Simulation summary

GdSi in Pnma by DFT (r2SCAN) => E$_{f}$ -0.82 eV/atom
B2 RuGa in Pm-3m by hybrid DFT (HSE06) => lattice constant a 2.992 Å; vs lab value: a = 3.01 Å (diffraction)
Ag$_{7}$PbP$_{3}$S$_{12}$ in P2$_{1}$/c, No. 14, with r2SCAN cell and atomic positions by HSE06 with spin-orbit coupling => theoretical energy band gap 2.36 eV; vs lab value: Ag7PbP3S12 (monoclinic): band gap = 2.09 eV
FeAl$_{2}$O$_{4}$ in Fd$\bar{3}$m, No. 227 by DFT (LDA) => modulus of elasticity in shear (isotropic) 84.3 GPa, Young's modulus (isotropic average) 223 GPa, ν (polycrystalline) 0.325, elastic modulus C$_{11}$ 296 GPa, elastic modulus C$_{12}$ 172 GPa, elastic modulus C$_{13}$ 172 GPa; vs lab value: shear modulus = 84 GPa (hercynite spinel), Poisson's ratio = 0.324 (spinel, 298 K, Hill average from single-crystal constants, ultrasonic pulse), C11 = 266 GPa (single crystal, MHz ultrasonics), C12 = 182.5 GPa (single crystal, MHz ultrasonics)
H$_{3}$PO$_{4}$ in P2$_{1}$/c, No. 14 by optB86b-vdW => E$_{f}$ -1.56 eV/atom; vs lab value: formation enthalpy = -1279 kJ/mol (298.15 K)
PbCl2-type BaBr$_{2}$ by BEEF-vdW => lattice constant a 8.447 Å, b 5.100 Å, lattice constant c 10.143 Å; vs lab value: a = 8.276, b = 4.956, c = 9.919 Å (quoted from Brackett et al., on the paper's own axes)
CsYHgSe$_{3}$ in Cmcm, No. 63 by optB86b-vdW => volume per atom 30.8 A^3/atom; vs lab value: volume = 30.65 Å³/atom (153 K, diffraction)
Fe$_{2}$B$_{2}$O$_{5}$ in P$\bar{1}$, No. 2 by PBE+D3 (remark: D3 may have made this false; in its own antiferromagnetic order) => magnetization M 0.00 μB per atom
Li$_{2}$SiO$_{3}$ in Cmc2$_{1}$, No. 36 by r2SCANh => theoretical minimum direct band gap 7.35 eV
Rb$_{2}$ZrF$_{6}$ in P$\bar{3}$m1, No. 164 by revPBE (remark: the highest of several in any direction) => longitudinal-optical (LO) phonon frequency at the Brillouin zone center 535 cm-1
BiTeI in P3m1, No. 156 by r2SCAN+D3 (remark: the highest of several in any direction) => longitudinal-optical (LO) phonon frequency at the Brillouin zone center 155 cm-1
K$_{4}$Nb$_{6}$O$_{17}$ in Pna2$_{1}$, No. 33 by DFT (LDA) (remark: without LO-TO splitting) => maximum zone-center phonon frequency (no LO-TO splitting) 919 cm-1
orthoferrite YbFeO3 in Pnma by B3LYP => theoretical minimum direct band gap 3.26 eV; vs lab value: optical gap = 2.1 eV (orthorhombic)
brownmillerite Ca$_{2}$Fe$_{2}$O$_{5}$ by optB88-vdW => m$_{spin}$(Fe) 3.45 Bohr magnetons; vs lab value: ordered moment = 4.5 μB (for Fe, 4.2 K)
monoclinic Al$_{2}$Mo$_{3}$O$_{12}$ by HSE06+D3 (remark: D3 may have made this false) => theoretical minimum direct band gap 5.53 eV
LiYF$_{4}$ in I4$_{1}$/a, No. 88 by BEEF-vdW (remark: without LO-TO splitting) => maximum zone-center phonon frequency (no LO-TO splitting) 440 cm-1; vs lab value: highest zone-centre phonon = 447 cm⁻¹ (Raman)
AuSe in C2/m, No. 12 by BEEF-vdW => E$_{f}$ -0.10 eV/atom; vs lab value: formation enthalpy = -9.008 kJ/mol
rutile NiF2 in P42/mnm by vdW-DF-cx => K$_{0}$ 119 GPa; vs lab value: bulk modulus = 119 GPa
PbFCl-type BiOBr by MS2 => volume per atom 22.0 A^3/atom; vs lab value: volume = 20.64 Å³/atom (diffraction)
Tl$_{3}$VS$_{4}$ in I$\bar{4}$3m, No. 217 by r2SCAN0 => volume per atom 27.4 A^3/atom; vs lab value: volume = 26.41 Å³/atom (diffraction)
wurtzite ZnO in P63mc by B3LYP (remark: the highest of several in any direction) => longitudinal-optical (LO) phonon frequency at the Brillouin zone center 571 cm-1; vs lab value: zone-centre LO phonon = 579 cm⁻¹ (wurtzite, A1, Raman)
CsCl-type ZrCo by vdW-DF-cx => lattice constant a 3.141 Å; vs lab value: a = 3.197 Å (B2)
scacchite (MnCl2) in R-3m by LAK => E$_{f}$ -1.78 eV/atom; vs lab value: formation enthalpy = -482 kJ/mol (298 K)
B2 RuAl, with r2SCAN cell and atomic positions by RPA => E$_{f}$ -0.65 eV/atom; vs lab value: formation enthalpy = -120 kJ/mol